First-principles data

According to DFT-r2SCAN, Li4Ti3S8 [R-3m] has an atomic volume of 18 Å³/atom. According to DFT-r2SCAN, Pd8ZnIn2 [#12] has an atomic volume of 16 Å³/atom. According to r2SCAN+U, PbV(PO4)2 [C2/m] has an atomic volume of 13 Å³/atom. At the DFT-r2SCAN level, VMnCoAl [#99] shows an atomic volume of 12 Å³/atom. At the DFT-r2SCAN level, Ca2ZnRuO6 [#12] shows an atomic volume of 11 Å³/atom. According to DFT-r2SCAN, CaCu6Ga12 [#166] has an atomic volume of 16 Å³/atom. According to r2SCAN+rVV10, Cs4KI5 [#139] has an atomic volume of 54 Å³/atom. According to r2SCAN+rVV10, C4H10BaN8O6 [#2] has an atomic volume of 10 Å³/atom. In experiments on it, the volume is 10.22 Å³/atom (153 K, diffraction). According to DFT-r2SCAN, Ba2AuGa3Sn4 [#115] has an atomic volume of 27 Å³/atom. According to DFT-r2SCAN, Zr3NiIrPtAl3 [P-6] has an atomic volume of 17 Å³/atom. According to DFT-r2SCAN, Nb2V3Fe [#194] has an atomic volume of 15 Å³/atom. At the DFT-r2SCAN level, BaPm2PdO5 [P4/mbm] shows an atomic volume of 15 Å³/atom. According to DFT-r2SCAN, Cu4(NH3)(CN2)2 [#186] has an atomic volume of 11 Å³/atom. At the r2SCAN+rVV10 level, Li2AgBr2Cl [#36] shows an atomic volume of 25 Å³/atom. At the r2SCAN+rVV10 level, C16H24MnN6O10S4 [#2] shows an atomic volume of 10 Å³/atom. At the DFT-r2SCAN level, Cu2PuO2(PO4)2 [#12] shows an atomic volume of 13 Å³/atom. According to DFT-r2SCAN, AgCrHfS4 [#10] has an atomic volume of 20 Å³/atom. According to DFT-r2SCAN, Y5Zn2Al [#140] has an atomic volume of 26 Å³/atom. According to DFT-r2SCAN, BaPtP2 [#10] has an atomic volume of 23 Å³/atom. At the DFT-r2SCAN level, Ba3Al2HfO8 [P-3m1] shows an atomic volume of 15 Å³/atom. According to DFT-r2SCAN, Sc4Co3Sb4 [#6] has an atomic volume of 20 Å³/atom. According to DFT-r2SCAN, V2Mn4Al3C3 [#15] has an atomic volume of 12 Å³/atom. According to DFT-r2SCAN, Li4CuAl3O8 [#166] has an atomic volume of 8 Å³/atom. According to r2SCAN+U, KCeMgBr6 [#163] has an atomic volume of 36 Å³/atom.